DFT results

Compound & Symmetry & Case & measured & Functional & Remark & Volume [Å³/atom] \\
\hline
Ir3Ge & Pm-3m & - & - & r2SCAN & - & 14.3 \\
Hg$_3$Pt$_3$La$_2$ & Amm2 & - & - & optB88-vdW & - & 22.3 \\
tetragonal HfO$_2$ & - & uniaxially strained by +1.6% along [110] & unstrained HfO2 (P21/c): volume 11.53 Å³/atom (diffraction) & PET-OMat-S (machine-learned potential) & - & 11.4 \\
NiAg$_8$ & I4/mmm & - & - & HSE12 & - & 16.9 \\
IrRhSrGe$_2$ & I$\bar{4}$m2 & biaxial ε$_∥$ = +1.5%, (110) plane & - & r2SCAN & - & 19.6 \\
Ta6W5Nb & Immm & - & - & r2SCAN+rVV10 & - & 16.8 \\
Fe6TlSn & P4/mmm & spins alternating (100) planes & - & PBEsol & - & 13.2 \\
CdSbTe$_2$Cl & C2/m & - & - & HSE12 & - & 32.2 \\
Ni$_8$Fe$_2$Mn & C2/m & - & - & PET-OMat-S (machine-learned potential) & - & 11.1 \\
W2Al3C5 & R-3m & - & - & PET-OMat-S (machine-learned potential) & - & 10.2 \\
Ru2Co3Ni & Pm & at 4.5 GPa & - & r2SCAN & - & 11.6 \\
W$_2$Se$_3$Te & P$\bar{6}$m2 & - & - & rev-vdW-DF2 & - & 21.8 \\
Ba$_2$SOCl$_2$ & C2 & - & - & rev-vdW-DF2 & - & 28.1 \\
Sc$_3$Zn$_5$ & Cmmm & - & - & HSE06 & - & 17.9 \\
Sc4N2Te3 & Pnma & - & - & PBEsol & - & 21.9 \\
CIN & Pmmn & - & - & SevenNet-l3i5+D3(BJ) (machine-learned potential) & doubtful: it relaxed to a cell whose proportions differ from the given one's by over 8% & 26.0 \\